DFT results

Crystal  Symmetry  Theory  Bulk elastic modulus [GPa]  measured
Sc2AlCrO6 (scandium aluminum chromium oxide)  R3  r2SCAN+U  202  -
HfTiMn2Ir2Al2  P-4m2  r²SCAN  164  -
Ruddlesden–Popper Cs2SnI2Cl2  -  r2SCAN+rVV10  18  -
EuCuGa3 intermetallic  I4mm  r²SCAN  74  -
Ba3BPS7  Pnma  r2SCAN+rVV10  37  -
Al7S10 (aluminum sulfide)  R32  r²SCAN  26  -
Sc3Cu2Zn9 intermetallic  Immm  r²SCAN  97  -
La3Si2O8Cl  C2/c  r²SCAN  108  -
La6CoRh2Pd intermetallic  R3  r²SCAN  42  -
Sr3Ni4Cu4 intermetallic  I-43m  r²SCAN  75  -
SrInBi intermetallic  Pnma  r2SCAN+rVV10  31  -
VNi4Al3 intermetallic  P4/mmm  r²SCAN  181  -
ScHfTa2C4 (scandium hafnium tantalum carbide)  P2/m  r²SCAN  271  -
Ni2Pd2GeSi  P4mm  r²SCAN  187  -
SrIrZn2 intermetallic  Cmcm  r²SCAN  54  -
CaAsN  P21/m  r²SCAN  67  -
SiPN3  P21  r²SCAN  147  -
CaFeZnP (calcium iron zinc phosphide)  P4/nmm  r²SCAN  56  -
SrInAl intermetallic  Ima2  r²SCAN  44  -
NbFeSi (niobium iron silicide)  Pnma  r²SCAN  183  -
LaMg2Au4Zn intermetallic  R-3m  r²SCAN  87  -
MnAu5Zn4 intermetallic  P4/mmm  r²SCAN  132  -
TiNi4Zn  F-43m  r²SCAN  195  -
Sc5SbTe4  Immm  r2SCAN+rVV10  70  -
SrVO3 (strontium vanadium oxide)  P21/m  r2SCAN+U  85  -
Mn3Ga2O8  C2/m  r2SCAN+U  122  -
CoRuIr2  P4/mmm  r²SCAN  310  -
Na2Ti6O13  C2/m  r²SCAN  129  -
SrRuO3  C2/m  r²SCAN  132  SrRuO3 (orthorhombic perovskite, Pnma): bulk modulus = 192 GPa (powder, 300 K, high-pressure XRD equation of state)
Ca8CuN2 (calcium copper nitride)  C2/m  r²SCAN  32  -
Zr2Cu2Al  Cmmm  r²SCAN  120  -
Ge3F8  P21/c  r2SCAN+rVV10  31  -